{"compound": "Zn8Ti7RuN16", "space_group": "P1", "method": "r2SCANh", "atomic volume [Å^3/atom]": 12}
{"compound": "InAsTe2", "space_group": "R3m", "method": "r2SCAN+rVV10", "heat of formation [eV per atom]": -0.1}
{"compound": "Ge2Te3", "space_group": "C2/m", "method": "HSE06 hybrid DFT", "calculated minimum direct energy gap [eV]": 1.33, "calculated band gap with SOC [eV]": 1.12}
{"compound": "LaNbO4", "space_group": "I41/a", "method": "r2SCAN meta-GGA", "heat of formation [eV per atom]": -3.4}
{"compound": "CaB4(110) surface", "space_group": "P4/mbm", "method": "r2SCAN+rVV10", "E_surf [J m⁻²]": 2.4}
{"compound": "BiThTe", "space_group": "P4/nmm", "method": "r2SCAN+rVV10", "minimum anti-site pair energy [eV]": 0.40}
{"compound": "Li2Tl2SnTe4", "space_group": "Fmm2", "method": "HSE06 hybrid DFT", "calculated energy gap [eV]": 1.1}
{"compound": "SrSm2O4", "space_group": "Fd-3m", "method": "HSE06 hybrid DFT", "remark": "4f levels left out", "calculated energy gap [eV]": 5.1}
{"compound": "PtAgBi2", "space_group": "P-3m1", "method": "r2SCAN+rVV10", "atomic volume [Å^3/atom]": 24}
{"compound": "Ag8Cu8Zn8Sn7TcSe32", "space_group": "C2", "method": "r2SCAN+rVV10", "remark": "the magnetic order is undecided", "largest site-resolved magnetic moment [μ_B]": 1.84, "μ_0M_s [T]": 0.00, "abs((N_↑ − N_↓)/(N_↑ + N_↓)) at E_F [%]": 0.00, "energy advantage of parallel spin alignment over the best alternative arrangement [meV per magnetic atom]": -2}
{"compound": "Sc3Si5", "space_group": "P-62m", "method": "r2SCAN meta-GGA", "density ρ [g/cm3]": 3.42, "energy above the convex hull of competing phases [meV per atom]": 26, "crystal binding energy relative to isolated atoms [eV per atom]": 5.05, "Fermi-level density of states [per eV per atom]": 0.40}
{"compound": "C40 TaSi2(20-21) surface", "method": "r2SCAN meta-GGA", "workfunction [eV]": 4.4, "experimental value": "TaSi2 (P6422): work function 4.75 eV"}
{"compound": "ZrTi2O6", "space_group": "C2/m", "method": "r2SCAN meta-GGA", "atomic volume [Å^3/atom]": 12}
{"compound": "Y2Ge2O7", "space_group": "P21/m", "method": "r2SCAN+rVV10", "atomic volume [Å^3/atom]": 14, "experimental value": "Y2Ge2O7 (P43212): volume 13.01 Å³/atom (295 K, diffraction)"}
{"compound": "Er2Pd5Au5", "space_group": "C2/m", "method": "RPBE", "DFT-RPBE adsorption energy E_ads of H [eV]": -0.30}
{"compound": "orthorhombic Co2Si(013) surface", "system": "spin polarisation off", "method": "r2SCAN meta-GGA", "E_surf [J m⁻²]": 2.4}
{"compound": "K2Zn3SnP4", "space_group": "Cm", "method": "r2SCAN+rVV10", "atomic volume [Å^3/atom]": 23}
{"compound": "Y5Ti3N8", "space_group": "R-3m", "method": "r2SCAN meta-GGA", "atomic volume [Å^3/atom]": 12}
{"compound": "AuSb", "space_group": "P63/mmc", "system": "(20-21) surface", "method": "r2SCAN+rVV10", "E_surf [J m⁻²]": 0.6}
{"compound": "InAl2P3", "space_group": "Cc", "method": "r2SCAN meta-GGA", "r2SCAN electronic dielectric constant": 8.00}
{"compound": "TmMoO4", "space_group": "C2/c", "method": "r2SCAN meta-GGA", "heat of formation [eV per atom]": -3.0}
{"compound": "Pd5Ag2Sn", "space_group": "I4/mmm", "method": "r2SCAN meta-GGA", "atomic volume [Å^3/atom]": 16}
{"compound": "Mg8Hg8Zn16SeS31", "space_group": "Cm", "method": "r2SCANh", "calculated band gap with SOC [eV]": 2.64, "density ρ [g/cm3]": 4.66, "energy above the convex hull of competing phases [meV per atom]": 34}
{"compound": "LiGdMo2O8", "space_group": "P2/c", "method": "r2SCAN meta-GGA", "atomic volume [Å^3/atom]": 12}
{"compound": "Bi4Mn3ScO12", "space_group": "C2", "method": "HSE06 hybrid DFT", "remark": "the magnetic order is undecided", "net magnetic moment μ [μ_B/atom]": 0.6}
{"compound": "double perovskite Ba2CaMoO6(111) surface", "system": "slab: large", "method": "the study of adsorption in HSE06 (starting from r2SCAN's structures)", "adsorption energy E_ads of CO calculated with the HSE06 hybrid functional [eV]": -1.39}
{"compound": "MnCo7", "space_group": "Im-3m", "method": "r2SCAN meta-GGA", "density ρ [g/cm3]": 8.60, "energy above the convex hull of competing phases [meV per atom]": -12, "crystal binding energy relative to isolated atoms [eV per atom]": 4.61, "Fermi-level density of states [per eV per atom]": 0.72}
{"compound": "HgCd3O4", "space_group": "Pmn21", "method": "r2SCAN meta-GGA", "shear modulus G [GPa]": 12, "Young modulus [GPa]": 33}
{"compound": "Hg2I3Br(10-1) surface", "space_group": "Cm", "method": "r2SCAN+rVV10", "E_surf [J m⁻²]": 0.2}
{"compound": "LaCoNi4", "space_group": "Cmmm", "method": "r2SCAN meta-GGA", "heat of formation [eV per atom]": -0.2, "experimental value": "LaCoNi4 (CaCu5 type, P6/mmm): formation enthalpy -147.3 kJ/mol (298 K)"}
{"compound": "ZrTe", "space_group": "P4/nmm", "method": "r2SCAN+D4", "net magnetic moment μ [μ_B/atom]": 0.0}
{"compound": "monoclinic ZrO2", "space_group": "P21/c", "system": "gap: HSE06, wavelength: 589, thickness: 500", "method": "an independent-particle absorption spectrum (r2SCAN, shifted to HSE06's gap)", "calculated absorption onset relative to the band gap [eV]": 0.06, "n at 589 nm": 2.16, "Δn(589 nm)": 0.087, "experimental value": "refractive index 2.2 (baddeleyite, at 589 nm), size of the birefringence 0.07 (baddeleyite, greatest minus least index)"}